How well do first-principles methods describe CaV2O6 (C2/m)?

Static dielectric constant: calculated: r2SCAN0 9.91; DFT-LDA 11.8; r2SCAN+D4 11.2; PBE+D3 12.6; DFT (PBEsol) 11.08; r2SCAN+D3 11.6; HSE06+D3 10.7; HSEsol 9.73; r2SCAN+U 11.1; r2SCANh 10.7; DFT (r2SCAN) 11.3; r2SCAN+rVV10 11.8; DFT (PBE) 11.61 | expt.: 10.2 (ceramic, microwave frequency)
Formation energy: calculated: DFT (r2SCAN) -2.817 eV/atom; DFT (PBEsol) -2.662 eV/atom; hybrid DFT (HSE06) -2.702 eV/atom; rVV10 -2.778 eV/atom; optB86b-vdW -2.757 eV/atom; r2SCANh -2.828 eV/atom; PBE+D3 -2.6 eV/atom; DFT-LDA -2.882 eV/atom; vdW-DF2 -2.975 eV/atom; r2SCAN+rVV10 -2.843 eV/atom; HSEsol -2.739 eV/atom; DFT (PBE) -2.641 eV/atom; optPBE-vdW -2.838 eV/atom; BLYP -2.885 eV/atom | expt.: -2329.3 kJ/mol, or -2.6824 eV/atom (formation enthalpy, single crystal, 298 K); -2330 kJ/mol, or -2.683 eV/atom (formation enthalpy, 298 K); -2329 kJ/mol, or -2.682 eV/atom (formation enthalpy, 298 K, Kubaschewski's thermochemical tables)
Bulk modulus: calculated: DFT (PBEsol) 28.14 GPa; DFT (r2SCAN) 34 GPa; hybrid DFT (HSE06) 40 GPa; r2SCAN+rVV10 37 GPa; r2SCAN+U 34 GPa | expt.: 49.1 GPa (powder, high-pressure synchrotron X-ray diffraction)
Highest zone-center phonon (calculated without LO-TO splitting): calculated: DFT (PBE) 982.5 cm⁻¹; r2SCAN+rVV10 993 cm⁻¹; r2SCAN+U 1001 cm⁻¹; r2SCANh 1027 cm⁻¹; DFT (PBEsol) 994.9 cm⁻¹; DFT (r2SCAN) 1001 cm⁻¹ | expt.: 958 cm⁻¹ (powder, Raman spectroscopy)